crystal, symmetry, case, functional, remark, result, lab value
SrCu2O3, Cmmm, "(100) facet, 5.9 Å film", DFT (PBEsol), -, density of states within about 0.2 eV of the Fermi energy 0.644 states/eV per atom, -
TaWMoP3, Amm2, -, PET-OMat-S (machine-learned potential), -, B0 209 GPa, -
Sb4S3Se3, Pmn21, "nanosheet, 2 layers", PBE0@PBE, -, CBM depth below vacuum 3.8 eV, -
Sb2Te3, R-3m, "nanosheet, 1 layer", hybrid DFT (HSE06), -, VBM depth below vacuum 5.1 eV, -
MoAg, P21/m, "(010) facet, 12.3 Å film", DFT (PBE), doubtful: it includes the strain energy of another functional's geometry, E_surf 1.7 J/m^2, -
InAlO3, P63/mmc, "(10-10) facet, 11.3 Å film", PET-MAD-S 1.6+D3(BJ) (machine-learned potential), -, E_surf 1.4 J/m^2, -
C54 TiSi2, Fddd, "(010) facet, 8.2 Å film", PET-OMAD-S (machine-learned potential), -, E_surf 2.2 J/m^2, -
GeO2, -, "(001) slab, about 11 Å thick", DFT (PBEsol), -, VBM depth below vacuum 7.9 eV, -
Ta3Ge2Si4, C222, "(001) surface, 6.7 Å film", DFT (PBE), -, work function φ 4.2 eV, -
GaP, -, "(110) facet, 9.6 Å film", DFT (LDA), -, CBM depth below vacuum 4.7 eV, "electron affinity = 3.45 eV (single crystal, (110) face, cleaved surface, approximate preliminary value, photoemission)"
ZnHgSTe, R3m, "(11-20) surface, 6.5 Å film", PBE+D3, -, computed smallest direct gap 1.444 eV, -
Sc3GaO6, R3, -, DFT (PBEsol), -, cell volume per atom 11 Å³ per atom, -
GaAlSbAs, R3m, "(11-20) facet, 8.3 Å film", r2SCAN+D3(BJ), -, CBM depth below vacuum 4.0 eV, -
CrCTe, Pmn21, "(100) facet, 8.5 Å film", AM05, -, net magnetic moment μ 0.7 μB/atom, -
Ba2ScTaO6, Amm2, -, HSEsol, -, computed maximum gap around the Fermi energy 2.882 eV; computed gap between the highest occupied and lowest unoccupied levels 2.882 eV, "Ba2ScTaO6 (Fm-3m): band gap = 4.66 eV (powder, diffuse reflectance)"
Si5C3Ge2, Cm, -, DFT (r2SCAN), -, density of states within about 0.4 eV of the Fermi energy 0.103 states/eV per atom, -
Ga3AlAs4, P3m1, "Hg substituting for Al, 1 in 4", DFT (PBE), -, lattice parameter a 4.070 Å; c-axis length 13.49 Å; average distance from the dopant site to its 4 nearest neighbors 2.629 Å; relative change in volume per atom 1.305 %, -
TiS2, P-3m1, "sheet, 3 layers", PBE+D3(BJ), -, average nearest-neighbour interatomic distance 2.410 Å; z_max − z_min of the atomic positions 14.02 Å; avg. interlayer spacing 5.574 Å, -
IrTe2, -, "(100) slab, about 10 Å thick, with Se for the outermost Te", DFT (PBEsol), -, density of states within about 0.2 eV of the Fermi energy 0.671 states/eV per atom, -
Al6N4AsP, Cm, -, MACE-MPA-0 (machine-learned potential), -, enthalpy of formation -1.0 eV atom⁻¹, -
Ca2Si2As3Br3, Cm, "(010) facet, 4.1 Å film", DFT (PBEsol), -, E_surf 0.3 J/m^2, -
GePb2SiC3Sn, Pmm2, -, r2SCAN+rVV10, doubtful: it includes the strain energy of another functional's geometry, enthalpy of formation 0.9 eV atom⁻¹, -
Si2GeC, P-4m2, -, DFT (r2SCAN), doubtful: it includes the strain energy of another functional's geometry, alloy formation enthalpy from the F-43m parent compounds SiGe and SiC 456.7 meV per atom, -
ZrO2, P42/nmc, "(100) facet, 7.1 Å film", HSE06@PBE, -, computed band gap 5.3 eV, "bulk ZrO2 (tetragonal, P42/nmc): band gap = 5.8 eV"
Sb2SSeI2, P21/m, -, PET-OMat-S+D3(BJ) (machine-learned potential), -, B0 21 GPa, -
Pt4SSe6Te, P3m1, "bismuth atom occupying a selenium lattice site (site 3 of 6), 1 in 24", PBE+D3(BJ), -, energy of substitution 0.3 eV, -
SiGe, C2/c, "neutral Ge vacancy, 32-atom cell, Ge-rich", AM05, doubtful: it includes the strain energy of another functional's geometry, ΔEf 1.5 eV, -
Al5P2As3, I-4m2, "(100) facet, 7.9 Å film", hybrid DFT (HSE06), -, computed band gap 1.9 eV, -
Ga2SeS, P3m1, "nanosheet, 1 layer", PBE+D3(BJ), -, enthalpy of formation -0.6 eV atom⁻¹, -
MgCuAl2, -, "(001) slab, about 14 Å thick, with Ge for the outermost Al", DFT (PBEsol), -, work function φ 4.6 eV, -
Ti2Pt2AlAs, Pmn21, "neutral antisite aluminum on the titanium sublattice (next to 2 Al, 3 As, 6 Pt and 4 Ti), 24-atom cell, from the pure elements", DFT (LDA), doubtful: it includes the strain energy of another functional's geometry, ΔEf 1.9 eV, -
WTe2, -, "bismuth atom occupying a tungsten lattice site in a sheet, under -0.75% of biaxial strain in its plane, 14.3% Bi", revPBE, -, work function φ 4.2 eV, -